Computed values

In the lab, TaB2 (P6/mmm) at ambient pressure shows a band gap of 0 eV (metallic, no gap). With DFT-PBE, we obtain for AlB2-type tantalum diboride in P6/mmm, No. 191 (at 2 gigapascals) a calculated E_g of 0.00 eV.
Experiment gives GaAlO3 (alloy, R-3c) a band gap of 6.45 eV (film, XPS energy-loss onset). Calculations on GaAlO₃ in Cc, No. 9 with DFT-PBE yield a calculated E_g of 3.13 eV.
With HSE06@PBE, we obtain for Ca₂Mg₄SbBi₃ in Cm, No. 8 (at the lattice parameters of Ca₂Mg₄AsBi₃) a calculated E_g of 1.32 eV.
Calculations on Mg₂ScV in Pmmm, No. 47 (FM state) with DFT-r2SCAN yield a calculated E_g of 0.00 eV.
Measurements on unstrained LiCoPO4 (Pnma) find an optical gap of 4.6 eV (powder, main absorption edge in diffuse reflectance). Calculations on olivine-type lithium cobalt phosphate (uniaxially strained by +3% along [010], zero transverse strain) with DFT-PBE (remark: doubtful) yield a calculated E_g of 0.37 eV.
With HSE06@PBE, we obtain for InGa₂BN₄ in Cm, No. 8 (at 10 gigapascals) a calculated E_g of 2.45 eV.
With GW (G₀W₀@PBEsol), we obtain for Al₅InN₆ in P3̄m1, No. 164 a calculated E_g of 4.45 eV.
With DFT (LDA), we obtain for BaTaNb₂O₆ in Cm, No. 8 a calculated E_g of 0.00 eV.
Calculations on Cs₂LiGaH₄F₂ in C2/m, No. 12 with HSE06@PBE yield a calculated E_g of 3.55 eV.
In the lab, BaSrTi2O6 (alloy, Pm-3m) shows a band gap of 3.46 eV (film, optical absorption edge). Calculations on BaSrTi₂O₆ (BST50) in P4mm, No. 99 with DFT-HSE06 yield a calculated E_g of 3.29 eV.
With DFT-PBE, we obtain for CrTaNb4N6 in P3m1 a calculated E_g of 0.00 eV.
Calculations on TiHf in Pmm2, No. 25 (at the lattice parameters of TiNb) with DFT-PBE yield a calculated E_g of 0.00 eV.
In the lab, unstrained SiC (2H, P63mc) shows a band gap of 3.2 eV. With PBE0@PBE, we obtain for 2H-silicon carbide (under biaxial strain of -0.5% in the (0001) plane) a calculated E_g of 3.80 eV.
Calculations on TiSn₂S₆ in P3̄m1, No. 164 with vdW-DF yield a calculated E_g of 0.43 eV.
With GW (G₀W₀@PBE), we obtain for Al₄PAs₃ in Pmm2, No. 25 (under biaxial strain of +1% in the (001) plane) a calculated E_g of 1.93 eV.
Calculations on Hg3SO6 in P3121 (+2.4% biaxial strain in the (0001) plane, other dimensions held) with HSE06@PBE yield a calculated E_g of 1.79 eV.
With DFT-HSE06, we obtain for sulvanite Cu₃NbTe₄ in P4̄3m, No. 215 a calculated E_g of 1.50 eV.
With revPBE, we obtain for LiNbP₃O₁₀H in C2, No. 5 (at the lattice parameters of LiVP₃O₁₀H) a calculated E_g of 0.00 eV.
Calculations on InGa₅Al₂Se₈ in P3m1, No. 156 with HSE06@PBE yield a calculated E_g of 1.59 eV.
In the lab, LaLuO3 (Pnma) shows an optical gap of 5.6 eV (at an unstated temperature, on a single crystal). Calculations on LaLuO₃ (lanthanum lutetium oxide) in P3m1, No. 156 (at 8 gigapascals) with DFT-PBEsol yield a calculated E_g of 4.02 eV.
Calculations on AuLi in P63/mmc with DFT-PBE yield a calculated E_g of 0.00 eV.
Measurements on ScNbO4 (P2/c) find an optical gap of 4.8 eV (from a fit with excitons, not a Tauc plot, at room temperature, by diffuse reflectance, on a powder). With TASK, we obtain for ScNbO₄ (scandium niobate) in P4̄m2, No. 115 a calculated E_g of 2.58 eV.
With HSEsol, we obtain for Ba₂HgZnO₄ in P4/mmm, No. 123 (under biaxial strain of +1% in the (001) plane) a calculated E_g of 0.94 eV.
Calculations on Cr₂HfZrN₄ in Cmmm, No. 65 with HSEsol yield a calculated E_g of 0.00 eV.
Calculations on In₅BN₆ in P31m, No. 157 with DFT-HSE06 yield a calculated E_g of 1.12 eV.
With DFT-PBE, we obtain for GeSi₂O₆ in C2, No. 5 (under biaxial strain of -2.25% in the (100) plane) a calculated E_g of 4.44 eV.
With DFT-r2SCAN, we obtain for TaMoS4 in P-6m2 (+3% biaxial strain in the (0001) plane) a calculated E_g of 0.00 eV.
In the lab, AlN (wurtzite, P63mc) shows a band gap of 6.2 eV (298 K). With LAK, we obtain for AlN in Fm-3m a calculated E_g of 5.81 eV.
Calculations on TaTi2VO8 in Cm with r²SCAN+rVV10 yield a calculated E_g of 0.63 eV.
Calculations on Ta3Nb3Br16 in Cm (+1% biaxial strain in the (001) plane) with DFT-HSE06 (remark: doubtful: the step to a band edge, which was taken from another method's bands, may not hold here) yield a calculated E_g of 0.17 eV.
Calculations on Sn₂CGe in Pmn2₁, No. 31 with TPSS yield a calculated E_g of 0.00 eV.
Experiment gives unstrained Nb2O5 (U3O8 type) a band gap of 3.3 eV. Calculations on Nb₂O₅ (niobium pentoxide) in Pmmn, No. 59 (at the lattice parameters of V₂O₅) with DFT (LDA) (remark: doubtful: it relaxed to a cell whose proportions differ from the given one's by over 8%) yield a calculated E_g of 1.98 eV.